Calculated properties

Crystal & Space group & Case & Functional & Remark & Result & observed \\
\hline
HfZr₂CN₂ & Immm, No. 71 & - & PET-OMat-S (machine-learned potential) & - & frequency of the lowest Γ-point optical mode (negative values denote imaginary frequencies) 141.2 cm-1 & - \\
ScGaN2 & Cm & - & r2SCAN & - & average volume per atom 12.5 Å³ per atom & - \\
tetragonal palladium oxide & - & +2% uniaxial strain parallel to [001] & r2SCAN & - & average volume per atom 12.6 Å³ per atom & unstrained PdO (P42/mmc): volume 12.23 Å³/atom (diffraction) \\
Rb₃YCl₆ & R3̄, No. 148 & - & r2SCAN+rVV10 & - & average volume per atom 34.2 Å³ per atom & - \\
iron monoboride (FeB) & P6̄m2, No. 187 & biaxially strained by +2.25% in the (112̄0) plane & PBEsol & - & frequency of the lowest Γ-point optical mode (negative values denote imaginary frequencies) 545.3 cm-1 & - \\
RhAg₄ & I4/m, No. 87 & - & optB88-vdW & - & D(E) averaged from about 0.4 eV below to about 0.4 eV above E_F 0.654 states/eV per atom & - \\
YGaAl₂N₄ & Pmm2, No. 25 & +3.6% uniaxial strain parallel to [010] & HSE06 & - & average volume per atom 12.3 Å³ per atom & - \\
Sr₂EuAl & P4mm, No. 99 & - & SevenNet-0 (machine-learned potential) & without LO-TO splitting & highest phonon wavenumber at q = 0 (without LO–TO splitting) 169 cm-1 & - \\
TaAlF₆ & Fm3̄m, No. 225 & - & r2SCANh & - & average volume per atom 23.9 Å³ per atom & - \\
Cu₃AsTe₄ & I4̄2m, No. 121 & -1% uniaxial strain parallel to [100] & PBEsol & - & average volume per atom 25.8 Å³ per atom & - \\
germanium disulfide (GeS₂) & P4₂/mnm, No. 136 & - & MACE-MPA-0 (machine-learned potential) & - & ω_max(Γ) of the simulation cell 328.2 cm-1 & - \\
Mn2FeCo & Pmm2 & at 4 GPa & MEAM (force field) & without LO-TO splitting & highest phonon wavenumber at q = 0 (without LO–TO splitting) 287 cm-1 & - \\